C4H4Cl6Ga2N2 (P21/c): calculated and measured properties

Volume: calculated: r2SCAN+rVV10 17.86 Å³/atom | experiment: 18.30 Å³/atom (123 K, diffraction)